First-principles data

compound & space group & case & method & calculated band gap E$_g$ [eV] & observed \\
\hline
As$_4$Ca$_4$GaLi & Cm & (010) slab, 6.4 Å thick & HSE06@PBE & 0.95 & - \\
OsSe2 & Pa-3 & (001) surface, 5.9 Å film & PBE & 0.23 & - \\
MoNbSi$_8$W$_2$ & Cmmm & - & r2SCAN & 0.00 & - \\
hcp nickel & P6$_3$/mmc & (10$\bar{1}$0) slab, 4.2 Å thick & PBEsol & 0.00 & bulk Ni (Fm-3m): band gap 0 eV (a metal, no gap) \\